First-principles data

## Pd3Pt4 [Immm]
r2SCAN results
mean atomic volume: 15.1 A^3/atom

## manganese tungstate (MnWO4) [P2/c]
r2SCAN results
calculated density: 7.35 g/cm3
ΔE vs. competing phases: -89 meV per atom
crystal binding energy relative to isolated atoms: 6.06 eV per atom
expt.: density = 7.2 g/cm³ (huebnerite, mineral, from specific gravity)

## MnNi3Ga [C2/c]
r2SCAN results
lowest E_f (antisite pair): 0.20 eV

## HfMoN2 [P6_3/mmc], (10-13) slab
r2SCAN results
work function Φ: 3.54 eV

## M-type lutetium tantalate, Ta on the Lu site
r²SCAN, against HSE06's band edges results
donor ionisation energy (E_C − E_D): 0.80 eV
acceptor charge transition level referenced to the VBM: 5.18 eV
distance of the deepest charge transition level from the closer band edge: 1.77 eV

## Ti2TaMo2 [R-3m]
r2SCAN results
calculated density: 9.48 g/cm3
ΔE vs. competing phases: -5 meV per atom
crystal binding energy relative to isolated atoms: 5.85 eV per atom
density of states at the Fermi level: 1.10 per eV per atom

## CuGa3As2Te2 [P-4m2]
HSE06 with spin-orbit coupling results
calculated band-gap energy: 0.68 eV

## inverse spinel nickel ferrite [Imma]
r²SCAN+U results
lowest E_f (antisite pair): 0.07 eV

## LiGaGe2Se6 [Cc]
r2SCAN results
formation energy per atom: -0.60 eV per atom

## CaAl2Ge2 [I4/mmm], (001) slab
r2SCAN results
γ_surf: 0.41 J/m2

## ScPt7 [Fm-3m], (110) slab
r2SCAN results
γ_surf: 1.92 J/m2

## La17CrSn6O36 [P1], (1-20) slab
r2SCAN results
γ_surf: 0.72 J/m2

## Hf3BN2 [Immm], interstitial Cl
r2SCAN results
remark: with one N atom pushed out of its site, with the framework broken
Cl–host binding energy for a single guest atom: -4.22 eV

## Ca16IrSi7O32 [Cm]
r2SCAN results
formation energy per atom: -3.15 eV per atom

## Gd3As2Te [P-3m1]
r²SCAN+rVV10 results
calculated density: 7.79 g/cm3
ΔE vs. competing phases: -9 meV per atom
crystal binding energy relative to isolated atoms: 5.35 eV per atom
density of states at the Fermi level: 0.27 per eV per atom

## Rh2MnGa [Fm-3m]
r2SCAN results
incompressibility: 200 GPa

## orthorhombic nickel monosilicide [Pnma]
r²SCAN+rVV10 results
equilibrium crystal shape (ECS) elongation: 1.07
degree of flatness of the equilibrium particle shape: 1.06
relative area of the most exposed facet family in the Wulff construction: 24 %
mean specific surface energy of the Wulff polyhedron: 2.13 J/m2
E_form (5 nm NP): -0.291 eV per atom
ECS sphericity: 0.96

## HgInPSe [R3m], (11-20) slab
r²SCAN+rVV10 results
E_vac − E_VBM: 5.54 eV

## PbSbO2I [I4mm]
HSE06+D3 results
magnetic moment per atom: 0.00 Bohr magnetons per atom

## Sc2Co [I4/mcm]
PBEsol results
formation energy per atom: -0.26 eV per atom
expt.: formation enthalpy = -80.09 kJ/mol (powder, direct synthesis calorimetry)

## HfZr4N5 [I4/m]
r2SCAN results
ΔE_F* (r2SCAN): -2.642 eV

## hexagonal Li2O2 [P63/mmc]
r2SCAN results
calculated band-gap energy: 2.77 eV
expt.: optical gap = 3.0 eV (powder, 295 K, UV/Vis diffuse reflectance)

## Pr2Zn2I [P-6m2]
r²SCAN+rVV10 results
remark: 4f moments left out; the magnetic order is undecided
maximum local magnetic moment: 0.14 Bohr magnetons
magnetic polarization J: 0.00 T
unsigned degree of spin polarisation at E_F: 0.00 %
ferromagnetic stabilization energy relative to the lowest competing magnetic order: -6 meV per magnetic atom

## Ag2GaBS4 [I-4]
HSE06 results
calculated band-gap energy: 2.82 eV

## CsDyCdTe3 [Cmcm]
r²SCAN+rVV10 results
shear modulus G: 15 GPa
Young's modulus: 36 GPa

## Be2SnGeAs4 [I-4], Si dopant on an As site
the study of a defect (r²SCAN, against HSE06's band edges) results
formation energy of the defect with the Fermi level at mid-gap, under growth conditions that favour it: 1.00 eV
E_form (lowest-energy defect site, midgap E_F, growth conditions favouring the defect): 1.00 eV

## Sr2ZrN2 [P-3m1]
r²SCAN+rVV10 results
formation energy per atom: -1.19 eV per atom

## VFeCoSi [F-43m]
r2SCAN results
incompressibility: 242 GPa

## Sr3Ni4Cu2P6 [Immm], (130) slab, without spin polarization
r2SCAN results
work function Φ: 3.73 eV

## Ag2CdSnSe4 [Pm], (101) slab
r²SCAN+rVV10 results
γ_surf: 0.37 J/m2

## Ca2NiWO6 [P2_1/c]
r2SCAN results
calculated density: 6.09 g/cm3
ΔE vs. competing phases: -4 meV per atom
crystal binding energy relative to isolated atoms: 6.02 eV per atom

## CaAl2Br8 [C2/m]
r²SCAN+rVV10 results
formation energy per atom: -1.54 eV per atom